DFT results

compound	space group	system	theory	remark	calculated smallest direct gap [eV]	experimental value
cubic indium(III) arsenide(110)	F-43m	13.1 Å film	r2SCAN meta-GGA	-	0.771	bulk InAs (zinc blende, F-43m): band gap 0.42 eV
ordered Ba0.5Sr0.5O(110)	P4/mmm	10.7 Å film	PBE0@PBE	-	3.932	-
tetrarooseveltite (bismuth(III) arsenate)	-	(001) face, 11.9 Å film	HSE06@PBE	-	3.966	-
ordered As2S1.5Se1.5	Cm	-	HSE06@PBE	-	1.327	-
baddeleyite (zirconium dioxide)	-	(010) face, 7.9 Å film	HSE06@PBE	-	3.574	bulk ZrO2 (monoclinic, P21/c): smallest direct gap 5.3 eV (electron energy loss spectroscopy)
SC16 GaAs	Pa-3	(110) surface, 4.9 Å film	r2SCAN meta-GGA	doubtful: the cells may differ in a second way, such as a distortion that only some of them made, so their differences needn't come from the stated change	1.088	bulk GaAs (cubic, F-43m): band gap 1.4 eV (298 K)
SnGe2S3(11-20)	P3m1	5.8 Å film	HSE06 hybrid DFT	-	1.093	-
Ga2NP(11-20)	P3m1	5.3 Å film	DFT (PBEsol)	-	1.136	-